Computed values

With r2SCAN, we obtain for Hg₃Zn₂SeTe₄ (C2) a theoretical density of 7.031 g cm⁻³, a mean nearest-neighbour distance of 2.632 angstrom, an a of 13.97 angstrom, a length of lattice vector b of 6.314 angstrom, a length of lattice vector c of 9.931 angstrom and a β (conventional cell) of 134.5 °.

With r2SCAN, we obtain for Sn_Ir in CuIrCa₂N (P4/mmm) (1 in every 6 substituted) an average DOS within approximately ±0.4 eV of the Fermi level of 0.329 states/eV per atom.

Calculations on the Au₅Pt₄(110) surface (I4/mmm) (d_slab = 18.1 Å) with r2SCAN yield a γ_surf of 1.8 J/m².

With r2SCAN, we obtain for Al_Mn⁰ in Al₂MnFe (P4/mmm) (periodic cell with 32 atoms) (remark: doubtful) an average DOS within approximately ±0.4 eV of the Fermi level of 0.515 states/eV per atom, a spin polarization ratio near the Fermi energy of -31.12 %, a net spin magnetic moment per cell of 27.33 Bohr magnetons and a highest spin magnetic moment among all atomic sites of 3.328 Bohr magnetons.

Calculations on the Ru₂NbZr(110) surface (Fm3̄m) (d_slab = 9.0 Å) with r2SCAN yield a γ_surf of 1.9 J/m².

With HISS, we obtain for a neutral O vacancy in Fe3H4O2F8 (C2/m) (34-atom cell) (remark: not the ground state) a net spin magnetic moment per cell of 28 Bohr magnetons and a highest spin magnetic moment among all atomic sites of 4.351 Bohr magnetons.

Calculations on the NiZr₂S₄(010) surface (Cm) (d_slab = 7.3 Å) with SG4 yield an electron affinity (EA) of 4.0 eV.

With r2SCAN+D3(BJ), we obtain for an atomically thin sheet of SnZrSe₄ (Pmn2₁) (thickness 1 layer) a mean nearest-neighbour distance of 2.690 angstrom, a thickness t measured between outermost atomic centres of 3.159 angstrom, an a of 3.791 angstrom and a length of lattice vector b of 6.678 angstrom.

With LDA, we obtain for K₂C₄N₄IBr (C2/m) (remark: doubtful) a hole eff. mass (directional harmonic avg.) of 1.762 m₀.

With HSE06, we obtain for TiZrBa₂O₆ (Fm3̄m) a theoretical largest spacing between adjacent energy levels near the Fermi level of 3.892 eV and a theoretical E_LUMO − E_HOMO of 3.892 eV. Measurements on TiZrBa2O6 (alloy, Pm-3m) find a band gap of 3.3 eV (diffuse reflectance).

With N12, we obtain for Li_Au in AuBe₁₂ (I4/mmm) (1 in every 4 substituted) an average DOS within approximately ±0.4 eV of the Fermi level of 0.241 states/eV per atom.

With HSE06, we obtain for NiAu4Cu5 (P4/mmm) a theoretical bandgap energy of 0.0 eV.

Calculations on AuPtCa₂ (P4/mmm) with r2SCAN yield an E_form of -0.9 eV atom⁻¹.

Calculations on V_Mg⁰ (next to 10 Mg and 2 Y) in SnYMg₁₄ (P6̄m2) (periodic cell with 32 atoms) with PBEsol yield an average DOS within approximately ±0.4 eV of the Fermi level of 0.540 states/eV per atom.

Calculations on the Al₅Pd₄Mn(101) surface (P4/mmm) (d_slab = 11.8 Å) with PET-OMat-S (machine-learned potential) yield a γ_surf of 1.6 J/m².

With HSE06, we obtain for the AuPt₂Te₃(0001) surface (P3̄m1) (d_slab = 15.3 Å) a theoretical bandgap energy of 0.0 eV.

Calculations on the PtFe₂(001) surface (I4₁/amd) (d_slab = 11.3 Å) with r2SCAN yield a work function Φ of 4.6 eV.

With PBEsol, we obtain for the GaHf₂N(112̄0) surface (R3m) (d_slab = 7.9 Å) a γ_surf of 2.2 J/m².

With HSE06, we obtain for V_Ta⁰ (8-fold site) in Ta₅BGe₃ (P6₃/mcm) (relative to the pure elements, supercell of 36 atoms) (remark: doubtful: it includes the strain energy of another functional's geometry) a defect formation enthalpy ΔHf of 0.9 eV.

Calculations on Ta_Ca in Al₄IrCaSi₂ (P4/mmm) (1 in every 4 substituted) with r2SCAN yield a substitutional energy of 4.5 eV.

Calculations on Pd_Sc⁰ (next to 12 Cu and 4 Sc) in Cu₈PdSc₃ (P3m1) (relative to the pure elements, supercell of 36 atoms) with N12 (remark: doubtful: it includes the strain energy of another functional's geometry) yield a defect formation enthalpy ΔHf of -0.6 eV.

Calculations on Lu_Ca in infinite-layer CuCaO₂ (1 in every 8 substituted) with PBEsol+DMFT yield a largest local d moment surviving at long times in the paramagnet of 0.135 Bohr magnetons and a largest unscreened (instantaneous) d-shell local moment of 0.723 Bohr magnetons.

Calculations on Sn₂CdPbSe₃S (Cm) with LDA yield a me* of 0.18 m₀.

Calculations on V_Mg⁰ (site 4 of 4) in CdMg₄Te₅ (Cm) (relative to the pure elements, supercell of 30 atoms) with PBEsol+D3 (remark: doubtful: it includes the strain energy of another functional's geometry) yield a defect formation enthalpy ΔHf of 4.1 eV.